Computed values

- La6As2SbBi2P in C2/m: DFT (r2SCAN) density of states within about 0.4 eV of the Fermi level 0.147 states/eV per atom, highest zone-centre vibration of the computed cell 207.0 cm⁻¹, energy of mixing from La6As2SbBi3 and La6As2SbP3 in the C2/m structure 11.30 meV/atom
- tetragonal GaLu$_2$ in I4/mmm: DFT (r2SCAN) resistivity times mean free path, ρλ (in the basal plane) 14.28 10⁻¹⁶ Ω m², resistivity times mean free path, ρλ (along c) 33.29 10⁻¹⁶ Ω m²
- GaAs, +3.6% uniaxial strain along [111]: DFT (LDA) energy relative to the unstrained cell 11.87 meV/atom, uniaxial stress, positive in tension 4.655 GPa
- orthorhombic InAl$_3$Ta$_2$ in Fmmm: r²SCAN+SOC formation energy 0.06 eV per atom
- cubic NiSiP in F$\bar{4}$3m: SOGGA11 volume 14.5 Å³ per atom
- Sr2CaBN3 in P4/mmm: DFT-PBEsol bulk modulus 76 GPa
- SrPbCu4O4 in I-4m2: r²SCAN+rVV10 mean electron effective mass 0.71 electron masses
- tetragonal RbCsTe in P4/nmm: DFT-PBEsol volume 53.3 Å³ per atom
- orthorhombic Cd$_4$MgSeTe$_4$ in Imm2: PET-OMat-S (machine-learned potential) (remark: without LO-TO splitting) highest zone-center phonon frequency 256 cm⁻¹
- SrCa2PbTeSe3 in Pm: PET-OMAD-S (machine-learned potential) volume 28.8 Å³ per atom
- trigonal Ir$_4$Cu$_3$Ge$_2$ in P$\bar{3}$m1: MS0 theoretical band gap 0.00 eV
- Ge₆SSeTe₄ in P3m1, no. 156, under biaxial strain of -2% in the (0001) plane: rMS-RPBEl (remark: doubtful: the gap is so narrow that the bands may be crossed or inverted) theoretical band gap 0.11 eV
- 2H-WS$_2$, at 4 GPa: HSE06+D3(BJ) theoretical smallest direct gap 2.330 eV [measured: WS2 (P63/mmc) at ambient pressure: smallest direct gap 1.97 eV (spectroscopic ellipsometry)]
- orthorhombic Mg$_3$PbSe$_2$Te$_2$ in Amm2: PET-MAD-S 1.6 (machine-learned potential) formation energy -1.04 eV per atom
- Mg3ZnO4 in R-3m, +1.6% uniaxial strain along [1-100]: HSE06+BSE binding energy of the lowest direct exciton 0.566 eV, refractive index at 589 nm with excitons 1.905
- tetragonal WO$_3$ in P4/ncc, -1.5% uniaxial strain along [110]: PET-OMAD-S (machine-learned potential) volume 13.4 Å³ per atom [measured: unstrained WO3 (P4/ncc): volume 13.74 Å³/atom (diffraction)]